Simulation summary

Crystal	Space group	Case	Method	CBM depth below vacuum [eV]	measured
monoclinic InSe	-	2D form, 2 layers	r2SCAN+D3(BJ)	3.80	InSe (layered, R3m): electron affinity 4.45 eV (few layers)
GaAlAs2	Pmn21	(100) surface, 8.0 Å film	HSE06@PBE	3.81	-